Task: estimate the GFN1-xTB (tight binding) result for NbSSe (R3m).
Answer: mean atomic volume 16.4 Å³ per atom

Task: estimate the DFT (PBEsol) result for InScN₂ (P3m1) (-1.5% (0001) biaxial strain).
Answer: mean atomic volume 14.6 Å³ per atom

Task: estimate the hybrid DFT (HSE06) result for divanadium pentoxide (V₂O₅) (Pmmn) (+2% axial strain in the [100] direction).
Answer: calculated direct band gap 3.291 eV
In the lab, unstrained V2O5 (Pmmn) shows a smallest direct gap of 2.3 eV (powder, diffuse reflectance).

Task: estimate the DFT (r2SCAN) result for a nanosheet of GaInS₂ (remark: without LO-TO splitting).
Answer: highest-frequency Γ mode without LO–TO splitting 329 cm^-1

Task: estimate the DFT (PBEsol) result for ZnTe (F-43m) (remark: without LO-TO splitting).
Answer: highest-frequency Γ mode without LO–TO splitting 186 cm^-1
As measured, it has a highest zone-centre phonon of 177 cm⁻¹ (zinc blende, single crystal, 300 K, off-resonance Raman).

Task: estimate the PBE+U result for MgGd4Co (F-43m).
Answer: mean atomic volume 27.2 Å³ per atom

Task: estimate the SevenNet-0 (machine-learned potential) result for AlAgOSe (R3m).
Answer: mean atomic volume 19.1 Å³ per atom

Task: estimate the DFT (PBE) result for Co₃MnLi₄O₈ (R3̄m) (-1% (0001) biaxial strain).
Answer: maximum site-projected spin moment 1.956 μB, strain energy Es 2.027 meV/atom and average in-plane stress (tensile positive) -3.936 GPa

Q: What does LAK give for TiGeO₄ (F4̄3m) (remark: doubtful)?
A: The effective mass of electrons is 4.00 m0.

Q: What does DFT (LDA) give for PbHgSSe (R3m) (on the lattice of CdHgSSe) (remark: doubtful: a control may not isolate what it is meant to, or may not be quite as described)?
A: The nearest-neighbor distance averaged over all atoms is 2.623 Å and the Pb-site bond length averaged over the 4 nearest neighbours is 2.859 Å.

Q: What does DFT (PBEsol) give for InScO₃ (R3c) (external pressure of 3 GPa)?
A: The effective mass of electrons is 0.39 m0.

Q: What does DFT (r2SCAN) give for a sheet of BiAsSe2Te (remark: doubtful)?
A: The CBM depth below vacuum is 4.95 eV.

Task: estimate the DFT (PBEsol) result for InLiCs₂Cl₄ (P4mm).
Answer: mean atomic volume 34.1 Å³ per atom

Task: estimate the WC result for NbTaCN (P4/mmm).
Answer: mean density of states in a window of roughly ±0.2 eV centred on EF 0.405 states/eV per atom and mean Fermi speed 8.334 10⁵ m/s

Task: estimate the DFT (PBE) result for HfY₂GeO₇ (Cm).
Answer: mean atomic volume 15.4 Å³ per atom

Q: What does MACE-MPA-0 (machine-learned potential) give for GeSiO₄ (Cc) (-1.6% (001) biaxial strain)?
A: The strain energy Es is 1.872 meV/atom and the average in-plane stress (tensile positive) is -1.159 GPa.